Computed values

[hybrid DFT (HSE06)] Tl2HSBr [P2_1/m]: calculated Eg (direct) = 2.37 eV
[DFT (r2SCAN)] elpasolite GaKRb2F6: calculated Eg (direct) = 7.11 eV
[DFT (r2SCAN)] zinc silicon diarsenide (ZnSiAs2) [P-4m2]: calculated Eg (direct) = 0.58 eV [experiment: ZnSiAs2 (chalcopyrite, I-42d): smallest direct gap 2.12 eV (300 K, A transition, pseudodirect material)]
[hybrid DFT (HSE06)] PbSnMo2S6 [P1]: calculated Eg (direct) = 1.02 eV
[hybrid DFT (HSE06)] CdCs2GeI6 [R3m]: calculated Eg (direct) = 2.04 eV
[HSE06+D3] sodium metathioantimonite (NaSbS2) [Fdd2]: calculated Eg (direct) = 1.55 eV, ρ = 3.96 g/cm^3, energy relative to competing phases = 15 meV per atom [experiment: NaSbS2 (alloy, Fm-3m): smallest direct gap 2.0 eV (film, optical absorption); NaSbS2 (β, NaCl type, high-temperature modification, Fm-3m): density 3.6 g/cm³ (X-ray density)]
[DFT (PBE)] BaYCuSe3 [Cmcm]: calculated Eg (direct) = 1.22 eV
[r2SCAN+U] Ni6Bi2O11 [P-1]: calculated Eg (direct) = 0.74 eV
[hybrid DFT (HSE06)] MgLu2S4 thiospinel: calculated Eg (direct) = 2.89 eV, ρ = 5.05 g/cm^3, energy relative to competing phases = -13 meV per atom
[hybrid DFT (HSE06)] antifluorite dipotassium telluride: calculated Eg (direct) = 3.05 eV
[hybrid DFT (HSE06)] chalcopyrite silver aluminum disulfide [I-42d]: calculated Eg (direct) = 3.15 eV, ρ = 3.86 g/cm^3, energy relative to competing phases = -95 meV per atom [experiment: band gap 3.13 eV (chalcopyrite), density 3.94 g/cm³ (chalcopyrite)]
[hybrid DFT (HSE06)] Sr3CdTa8O24 [P2]: calculated Eg (direct) = 6.04 eV, calculated Eg (with SOC) = 5.93 eV, ρ = 7.67 g/cm^3, energy relative to competing phases = 35 meV per atom